crystal	space group	case	method	remark	result	observed
elemental bismuth (Bi)	P4/nmm	-	PET-OMAD-S (machine-learned potential)	doubtful	mean atomic volume 33.3 Å³ per atom	Bi (R-3m): volume = 35.38 Å³/atom (diffraction)
hexagonal lanthanum(III) oxide	-	biaxially strained by +1.5% in the (0001) plane	PBEsol	-	ε_⊥ (normal to the (0001) plane) -1.958 %	-
VSnAs₂Cl₂	P2/m	-	r2SCAN	doubtful: it includes the strain energy of another functional's geometry	formation energy from the elements -0.56 eV per atom	-
silicon(IV) oxide (SiO₂)	P6₂22	-	WC	-	formation energy from the elements -2.76 eV per atom	SiO2 (crII): formation enthalpy = -910.7 kJ/mol, or -3.1463 eV/atom (298.15 K, crystalline, low-temperature phase)